crystal  symmetry  system  experiment  method  result
NaTaO3  R3c  -  -  r²SCAN  shear modulus 78.7 GPa; Young's modulus 199 GPa
elpasolite Rb2NaYF6  -  -  volume 17.59 Å³/atom (diffraction)  r²SCAN  volume per atom 17.2 Å³ per atom
HfNi2Al5  I4/mmm  -  -  r²SCAN  volume per atom 14.3 Å³ per atom
KLi2Bi  R-3m  -  -  r²SCAN  magnetization M 0.00 μB/atom
TiVNi2Ga2  P63/mmc  -  -  r²SCAN  magnetization M 0.00 μB/atom
chalcopyrite AgAlS2  I-42d  -  -  PBE  magnetization M 0.00 μB/atom
MgBe2N2  P-3m1  -  -  r2SCAN+rVV10  shear modulus 184 GPa; Young's modulus 423 GPa
Cu2MgSiTe4  P-42m  -  -  HSEsol  calculated minimum direct band gap 0.80 eV; crystallographic density Dx 5.26 g cm⁻³; energy relative to the most stable decomposition products 37 meV atom⁻¹
Hf2GeO6  C2  -  -  PBE  volume per atom 12.7 Å³ per atom
Rb3Au3Sb2  R-3m  -  -  r²SCAN  magnetization M 0.00 μB/atom
beta-PbTeO3  -  -  -  r²SCAN  bulk modulus B0 36 GPa
Mn2NbVO6  R3  -  -  r²SCAN  crystallographic density Dx 5.21 g cm⁻³; cohesion energy 5.93 eV per atom
UB  Cmcm  -  -  r²SCAN  magnetization M 0.00 μB/atom
Rb2ZnGeSe4  I-42m  -  -  DD-RSH-CAM with spin-orbit coupling  calculated DD-RSH-CAM Eg(min. direct) − Eg(fundamental) 0.49 eV
LiMnCrSe2  P-4m2  -  -  r²SCAN  crystallographic density Dx 4.22 g cm⁻³; energy relative to the most stable decomposition products 91 meV atom⁻¹; cohesion energy 3.54 eV per atom
ordered inverse spinel Mg2MnO4  -  -  Mg2MnO4 (Fd-3m): density 3630 kg/m³  r2SCAN+U  crystallographic density Dx 3.88 g cm⁻³; energy relative to the most stable decomposition products -11 meV atom⁻¹
Li2AgSb  F-43m  -  -  HSE06 with spin-orbit coupling  calculated bandgap 0.65 eV
RaPtI6  F-43m  -  -  r2SCAN+rVV10  magnetization M 0.00 μB/atom
ordered In1.5Al0.5Te3  Pm  -  -  r²SCAN  magnetization M 0.00 μB/atom
Mg2Cu2ZnSi  Cmcm  compare: mixture  -  RPBE against the same mixture  RPBE energy relative to the mixture of competing phases 20 meV atom⁻¹
CuC4N3  Ima2  -  -  r²SCAN  crystallographic density Dx 2.24 g cm⁻³; energy relative to the most stable decomposition products 432 meV atom⁻¹; cohesion energy 5.66 eV per atom
LiMgGaH6  C2  -  -  r²SCAN  crystallographic density Dx 1.89 g cm⁻³; energy relative to the most stable decomposition products 35 meV atom⁻¹; cohesion energy 2.40 eV per atom
LuCuSe2  P3m1  -  -  DD-r2SCANH with spin-orbit coupling  calculated bandgap 2.01 eV
Zn2Mn3O8  R-3m  -  -  PBE  magnetization M 0.00 μB/atom
SrCu2PdO4  P42/mmc  -  -  r²SCAN  largest local moment 0.46 Bohr magnetons; spontaneous magnetization 0.00 T; magnitude of the spin polarisation P at the Fermi energy 0.0 %; energy of the lowest non-ferromagnetic order relative to the ferromagnetic state -28 meV per magnetic atom
KCrSnO4  Pm  -  -  r2SCAN+U  calculated bandgap 3.03 eV
NiRhCl6  P312  -  -  r2SCAN+U  crystallographic density Dx 3.41 g cm⁻³; energy relative to the most stable decomposition products 29 meV atom⁻¹; total DOS at the Fermi energy 0.72 per eV per atom
ScTiIr2Ge2  Pnma  -  -  the learned potential PET-MAD, at its own relaxed structure and not DFT's  volume after relaxation with a machine learning potential 15.94 Å³ per atom; formation energy ΔEf with structures relaxed and evaluated by a machine-learned interatomic potential -0.873 eV per atom; MLIP energy above competing phases (MLIP-relaxed structures) 37 meV atom⁻¹
YRu2P2  I4/mmm  -  -  r²SCAN  crystallographic density Dx 7.54 g cm⁻³; energy relative to the most stable decomposition products -26 meV atom⁻¹; cohesion energy 5.83 eV per atom; total DOS at the Fermi energy 0.38 per eV per atom
Cs2Ag3ZrF12  R-3m  -  -  r²SCAN  crystallographic density Dx 4.40 g cm⁻³; cohesion energy 3.92 eV per atom
Cs2ThF6  Fm-3m  -  -  HSE06  E_form -3.59 eV per atom
AuTeBr8  P-1  -  -  r2SCAN+D4  energy required to release solid Br 0.00 eV per atom; first-step mass loss due to Br release 8.3 %